* Cd4ZnO5 (space group R3m), Cu substituting for Zn, 1 in 4: HSE calculated max. energy gap near EF 1.114 eV, calculated energy of the lowest unoccupied state relative to the highest occupied state 1.114 eV, total spin moment per cell 1 μ_B, largest local spin magnetic moment μ_spin 0.748 μ_B; vs expt.: Cd0.8Zn0.2O (alloy, Fm-3m): optical gap = 2.52 eV (film, Optical gap)
* Ag5 Pd1 (space group Cmmm), (100)-oriented surface, slab thickness = 4.0 Å: r²SCAN surface energy σ 1.14 J/m2